Calculated properties

| Formula | Space group | Method | Volume [Å³ per atom] | lab value |
|---|---|---|---|---|
| UPdIn | P-62m | GGA-PBEsol | 21 | - |
| polar orthorhombic ZrO2 | - | SevenNet-0 (machine-learned potential) | 12 | volume 11.28 Å³/atom (diffraction) |